* AgCNSe [Pnnm, #58], +2.4% (010) biaxial strain: r2SCAN a-axis length 7.444 Å, lattice parameter b 11.17 Å, cell parameter along the c axis 4.437 Å, crystal density 3.831 g cm⁻³, mean nearest-neighbour distance 1.587 Å, minimum first-shell distance around N 1.169 Å
* RbPrSe2 [R-3m], +2.4% biaxial strain in the (10-10) plane: PBEsol a-axis length 4.280 Å, cell parameter along the c axis 24.13 Å, crystal density 4.906 g cm⁻³, mean nearest-neighbour distance 3.073 Å, minimum first-shell distance around Rb 3.475 Å, d_max from Rb to its first coordination shell 3.491 Å [measured: unstrained RbPrSe2 (R-3m): a = 4.352, c = 23.655 Å (153 K, diffraction)]
* PbCa2Cl6 [P-31m, #162], +0.75% (0001) biaxial strain: HSE06+D3 a-axis length 7.314 Å, cell parameter along the c axis 5.847 Å, crystal density 3.066 g cm⁻³, mean nearest-neighbour distance 2.781 Å, minimum first-shell distance around Ca 2.766 Å, d_max from Ca to its first coordination shell 2.766 Å
* GaAlNi10As2 [I4/mmm, #139]: r2SCAN a-axis length 5.123 Å, cell parameter along the c axis 12.67 Å, crystal density 8.325 g cm⁻³, mean nearest-neighbour distance 2.371 Å
* Ge2S3H2 [R-3], +1.5% biaxial strain in the (0001) plane: HSE06+D3 a-axis length 9.996 Å, cell parameter along the c axis 21.48 Å, crystal density 2.610 g cm⁻³, mean nearest-neighbour distance 1.820 Å, minimum first-shell distance around H 1.519 Å, d_max from H to its first coordination shell 1.527 Å
* Al2Ti4CN [P-31m, #162], external pressure of 5 GPa: r2SCAN a-axis length 5.186 Å, cell parameter along the c axis 13.46 Å, crystal density 4.312 g cm⁻³, mean nearest-neighbour distance 2.254 Å, minimum first-shell distance around Al 2.796 Å, d_max from Al to its first coordination shell 2.995 Å [measured: Ti2AlC0.5N0.5 (alloy, 211 MAX phase, P63/mmc) at ambient pressure: density 4.2 g/cm³]
* CuTlO2 [P63/mmc, #194]: r2SCAN a-axis length 3.476 Å, cell parameter along the c axis 11.72 Å, crystal density 8.117 g cm⁻³, mean nearest-neighbour distance 1.935 Å, minimum first-shell distance around O 1.815 Å, d_max from O to its first coordination shell 1.815 Å
* PtTiS2Se2 [P-3m1, #164]: r2SCAN+rVV10 a-axis length 3.573 Å, cell parameter along the c axis 11.31 Å, crystal density 6.178 g cm⁻³, mean nearest-neighbour distance 2.473 Å, minimum first-shell distance around Pt 2.485 Å, d_max from Pt to its first coordination shell 2.485 Å